Within DFT (r2SCAN), NaNb6Ge6Sb6 (P4/nmm) is found to have a magnetic moment of 0.0 μB/atom.
Ba2HoGaSe5 (P-1) was studied in hybrid DFT (HSE06), where its lowest formation energy of an A_B + B_A antisite defect pair equals 1.51 eV.
Within DFT (r2SCAN), Fe6Ga2BC (R-3m) is found to have a volume of 12 Å^3/atom.
In experiments on Y3GaS6 (Cmc21), the band gap is 2.88 eV (powder, optical absorption edge). Y3GaS6 (Cmc21) was studied in hybrid DFT (HSE06), where its calculated minimum direct energy gap equals 3.11 eV and its calculated E_g (with SOC) equals 3.08 eV.
Within DFT (r2SCAN), the (001) surface of CuMnS2 (Pna21) is found to have a γ_surf of 0.6 J m⁻².
Within DFT (r2SCAN), IrCu2Be15 (Imm2) is found to have a calculated bandgap of 0.0 eV.
Mn2O3 (dimanganese trioxide) (R-3) (face: (0 0 1)) was studied in r²SCAN+U, where its oxygen evolution overpotential η equals 0.56 V, its free energy change from *OH to *O equals 1.79 eV and its OH adsorption free energy equals 0.86 eV.
DyPaO4 (Fd-3m) was studied in DFT (r2SCAN), where its volume equals 13 Å^3/atom.